Calculated properties

Calculations on InPdIrSc (I4̄m2, tetragonal) with HSE06 (remark: without LO-TO splitting) yield a highest optical phonon frequency at Γ of 258 cm-1.
Calculations on wurtsalt ZrZnN₂ (P3m1, trigonal) (+3% biaxial strain in the (0001) plane) with optB86b-vdW yield a computed minimum vertical band gap of 2.386 eV.
With HSE06, we obtain for VTiC (P2₁/m, monoclinic) a cell volume per atom of 11.6 A^3/atom.
With PBEsol, we obtain for Al₅N₂P₃ (R3m, rhombohedral) (-2.4% uniaxial strain along [11-20]) (remark: without LO-TO splitting) a highest optical phonon frequency at Γ of 692 cm-1.
Calculations on CuPdCd₂P₂ (P6̄m2, hexagonal) with optB88-vdW yield a computed energy band gap of 0.00 eV.
Calculations on Mo₃SSe₄Te (Cm, monoclinic) with r2SCAN+D3(BJ) yield an a-axis length of 13.32 Å, a b of 3.320 Å, a lattice constant c of 10.13 Å, a density of 6.719 g/cc, an average nearest-neighbor distance of 2.503 Å and a lattice angle β of the conventional cell of 122.7 deg.
With r2SCAN, we obtain for copper(I) tetracyanoborate (CuBC₄N₄) (P4̄3m, cubic) (-2.4% biaxial strain in the (001) plane) a density of 1.913 g/cc, an average nearest-neighbor distance of 1.272 Å, a minimum distance from C to its nearest neighbors of 1.152 Å, a longest C bond length in the first coordination shell of 1.152 Å and a perpendicular strain ε⊥ along the (001) normal of 4.115 %. As measured, unstrained CuBC4N4 (P-43m) has a density of 1.849 g/cm³ (from X-ray cell).
Calculations on Sr₆GeO₈ (Fm3̄m, cubic) with r2SCAN yield an a-axis length of 10.04 Å, a density of 4.771 g/cc and an average nearest-neighbor distance of 2.272 Å.
With EAM (force field), we obtain for Ti2CoAl (F-43m) a cell volume per atom of 16.1 A^3/atom.
With r2SCAN, we obtain for PtRhIrTi (Pmmm, orthorhombic) a lowest optical phonon frequency at Γ (imaginary shown as negative) of 121.5 cm-1.
Calculations on digallium pentatelluride (Ga₂Te₅) (I4/m, tetragonal) (-1.2% biaxial strain in the (001) plane) with HSE06 yield a computed minimum vertical band gap of 1.606 eV. Measurements on Ga2Te5 (I4/m) find a smallest direct gap of 1.36 eV (film, optical absorption corrected for scattering).
Calculations on dicalcium germanide (Ca₂Ge) (Fm3̄m, cubic) (+1.5% biaxial strain in the (001) plane) with r2SCAN yield a cell volume per atom of 31.6 A^3/atom. Experiment gives unstrained Ca2Ge (P63mc) a volume of 31.39 Å³/atom (diffraction).